PET-MAD-S 1.6 (machine-learned potential) predicts that Rb2ZnGeSe4 [I-42m] has a volume of 28 Å³/atom.
SevenNet-0 (machine-learned potential) predicts that Ga$_3$PAsSb [#8] has a volume of 24 Å³/atom.
r²SCAN+rVV10 predicts that Ca3Ni2O5 [Immm] has a volume of 12 Å³/atom.
r²SCAN+D3(BJ) predicts that InSbCl$_6$ [#149] has a volume of 28 Å³/atom.
HSEsol predicts that Al3TaO7 [C2221] has a volume of 10 Å³/atom.
SCAN predicts that VW [#65] has a volume of 14 Å³/atom.
DFT (r2SCAN) gives δ-AuSn [#194] (+2% uniaxial strain along [1-100]) a volume of 23 Å³/atom. Experiment gives unstrained AuSn (P63/mmc) a volume of 22.35 Å³/atom (diffraction).
hybrid DFT (HSE06) gives Cu$_3$AsS$_4$ [#215] (+2% uniaxial strain along [110]) a volume of 19 Å³/atom. When unstrained Cu3AsS4 (Pmn21) is measured, the volume is 18.46 Å³/atom (diffraction).
DFT (r2SCAN) predicts that BaMgAg$_2$Al$_2$ [#164] has a volume of 24 Å³/atom.
DFT (PBEsol) predicts that Zr$_6$GaGe [#187] has a volume of 20 Å³/atom.
DFT (PBEsol) predicts that Co4NiPd3Si4 [I-42m] has a volume of 13 Å³/atom.
DFT (r2SCAN) predicts that Hf$_2$NbVN$_2$ [#6] has a volume of 14 Å³/atom.
rigid-ion Morse (force field) gives ZrO$_2$ [#12] a volume of 15 Å³/atom. In experiments on ZrO2 (P21/c), the volume is 11.74 Å³/atom (diffraction).
r²SCAN+rVV10 predicts that PtNi$_2$Si$_4$ [#166] has a volume of 13 Å³/atom.
PET-OMAD-S (machine-learned potential) gives ordered Hf$_{0.5}$Ti$_{0.5}$RuO$_4$ [#65] a volume of 11 Å³/atom.
r²SCAN+D3(BJ)-ATM gives CsKGaCl$_5$ [#44] a volume of 31 Å³/atom.
r²SCAN+rVV10 gives SnSe2 [R-3m] a volume of 27 Å³/atom. Experiment gives SnSe2 (P-3m1) a volume of 25.74 Å³/atom (diffraction).
hybrid DFT (HSE06) predicts that PbS$_2$ [#136] has a volume of 26 Å³/atom.
BEEF-vdW predicts that BaLaAu2Sn2 [C2/m] has a volume of 30 Å³/atom.
DFT (PBEsol) gives AgO [#131] a volume of 14 Å³/atom. When AgO (C2/c) is measured, the volume is 13.33 Å³/atom (diffraction).
r²SCAN+rVV10 predicts that YGaTe3 [Cmc21] has a volume of 34 Å³/atom.
hybrid DFT (HSE06) gives CaLuSeS [R3m] a volume of 22 Å³/atom.
r²SCAN+rVV10 gives Sc2Br4ICl [Cm] a volume of 31 Å³/atom.
r²SCAN+SOC predicts that Mg$_4$CuGa [#97] (+1.5% biaxial strain in the (100) plane) has a volume of 19 Å³/atom.
DFT (r2SCAN) predicts that AuAg$_3$ [#194] has a volume of 17 Å³/atom.
DFT (r2SCAN) gives YGaF$_6$ [#225] (+1% biaxial strain in the (001) plane) a volume of 17 Å³/atom.
r²SCAN+rVV10 predicts that ordered SrIrZn$_{0.5}$Cd$_{1.5}$ [#6] has a volume of 24 Å³/atom.
DFT (PBEsol) predicts that Pd$_8$Ga [#139] has a volume of 14 Å³/atom.
PET-MAD-S 1.6 (machine-learned potential) predicts that Nb$_3$Te$_4$ [#176] has a volume of 27 Å³/atom. Experimentally, it has a volume of 25.69 Å³/atom (diffraction).
TM predicts that V2In [I4/mmm] (-1.5% uniaxial strain along [001]) has a volume of 16 Å³/atom.
hybrid DFT (HSE06) predicts that Ta$_2$TiCo$_9$ [#164] has a volume of 11 Å³/atom.
hybrid DFT (HSE06) gives Co$_4$ZrTaSi$_4$ [#65] a volume of 13 Å³/atom.